First-principles data

Sc2InGaN4 (Pmm2) (+0.5% biaxial strain in the (001) plane) was studied in PET-OMAD-S (machine-learned potential), where its strain energy per atom equals 0.717 meV per atom and its average in-plane normal stress (+ tensile, − compressive) equals 2.057 GPa.
Within PET-MAD-S 1.6 (machine-learned potential), Ga3PAs2 (P3m1) ((0001) biaxial strain, ε = +0.5%) is found to have a strain energy per atom of 0.508 meV per atom and an average in-plane normal stress (+ tensile, − compressive) of 0.756 GPa.
Within r²SCAN, anti-Ruddlesden-Popper Sr4Sb2O (I4/mmm) (constrained to the Sr4Bi2O lattice) is found to have an average nearest-neighbour interatomic distance of 2.896 Å and an avg. NN distance at the Sb site (9 neighbors) of 3.527 Å.
Within PET-OMat-S (machine-learned potential), Al4Ga2NAs5 (P3m1) (remark: without LO-TO splitting) is found to have an ω_max(Γ) of 693 1/cm.
Within PBE, a sheet of MoPtS4 is found to have a N(E) within ~0.2 eV of E_F of 0.790 states/eV per atom.
YGd (R-3m) was studied in PET-OMat-S (machine-learned potential) (remark: not the ground state), where its shear modulus (VRH average) equals 15.77 GPa, its VRH Young's modulus equals 40.90 GPa, its C11 equals 61.62 GPa, its C12 equals 23.28 GPa, its C13 equals 17.10 GPa and its C33 equals 63.62 GPa.
Within r²SCAN, Sn2MnCs4O7 (P-1) is found to have a magnetic moment per atom of 0.36 μ_B/atom.
ordered Ge0.5Sn0.5S1.5Se0.5 (P3m1) was studied in r2SCAN+D3(BJ), where its lattice constant a equals 3.580 Å, its lattice parameter c equals 11.92 Å, its volumetric mass density equals 4.599 g cm⁻³, its average nearest-neighbour interatomic distance equals 2.521 Å, its minimum first-shell distance around Ge equals 2.459 Å and its distance from germanium to the furthest atom in its first coordination sphere equals 2.461 Å.
L10 PdFe (P4/mmm) (spins alternating (110) planes) was studied in PBE, where its magnetic moment per atom equals 0.00 μ_B/atom. In the lab, Fe0.5Pd0.5 (alloy, Fm-3m) shows a saturation moment per atom of 1.604 μB.
Within PET-MAD-S 1.6 (machine-learned potential), wurtzite AlN is found to have a volume of 10.4 A^3/atom. Experiment gives it a volume of 10.43 Å³/atom (diffraction).
Within SevenNet-0 (machine-learned potential), SnRuSr2O6 (P4/mbm) is found to have a ΔE_f of -2.02 eV per atom.
ScAlO3 (R3c) (at 5 GPa) was studied in PBEsol, where its change in cell volume equals -2.548 %.
AlGaBN3 (P3m1) (at a pressure of 8 GPa) was studied in GW (G0W0 from PBEsol), where its calculated band-gap energy equals 4.18 eV.
Within PBEsol, ZnS (P63mc) is found to have a lattice constant a of 3.788 Å, a lattice parameter c of 49.52 Å, a volumetric mass density of 4.207 g cm⁻³, an average nearest-neighbour interatomic distance of 2.320 Å, a minimum first-shell distance around Zn of 2.319 Å and a distance from zinc to the furthest atom in its first coordination sphere of 2.324 Å. As measured, ZnS (P63mc) has a = 3.82, c = 50.08 Å (16-layer polytype, diffraction). As measured, ZnS (wurtzite 2H, P63mc) has a density of 4.09 g/cm³ (X-ray density).
Within PBE, AlBiLa2O6 (P-6m2) is found to have a lattice constant a of 3.900 Å, a lattice parameter c of 12.20 Å, a volumetric mass density of 6.302 g cm⁻³ and an average nearest-neighbour interatomic distance of 2.161 Å.
Within PBE, rock-salt NbC (Fm-3m) is found to have a bulk modulus K of 303 GPa. Measurements on it find a bulk modulus of 296 GPa.
Within LAK, hcp Hf (P63/mmc) is found to have a volume of 23.4 A^3/atom. When Hf (P63/mmc) is measured, the volume is 22.35 Å³/atom (diffraction).
Within PBE, CoLu2Ge2 (C2/m) is found to have a volume of 18.7 A^3/atom.
Ti3Co3GeSi2 (P-6) (-1.2% uniaxial strain along [1-100]) was studied in LDA, where its volume equals 12.4 A^3/atom.
A 2D sheet of Sb2SeTe2 was studied in LDA (remark: doubtful), where its ionization energy equals 5.09 eV.
Within PBEsol, hexagonal MoP ((0001) biaxial strain, ε = -3%) is found to have a N(E) within ~0.2 eV of E_F of 0.350 states/eV per atom, an average Fermi velocity of 6.845 10⁵ m/s, a strain energy per atom of 32.72 meV per atom and an average in-plane normal stress (+ tensile, − compressive) of -12.60 GPa.
3C-SiC (F-43m) (uniaxial [001] strain of +2.4%, laterally clamped) was studied in WC, where its orientationally averaged effective hole mass (harmonic average) equals 0.496 mₑ, its strain energy per atom equals 6.523 meV per atom and its longitudinal stress in uniaxial tension (+) or compression (−) equals 9.266 GPa. When unstrained SiC (3C, F-43m) is measured, the hole mass is 0.45 m_e.
Within LDA, PbK2GeO4 (C2) (remark: doubtful: it includes the strain energy of another functional's geometry) is found to have a ΔE_f of -1.87 eV per atom.
Within SevenNet-0 (machine-learned potential), GeO2 (Fm-3m) is found to have a volume of 9.3 A^3/atom. Measurements on GeO2 (P42/mnm) find a volume of 9.22 Å³/atom (diffraction).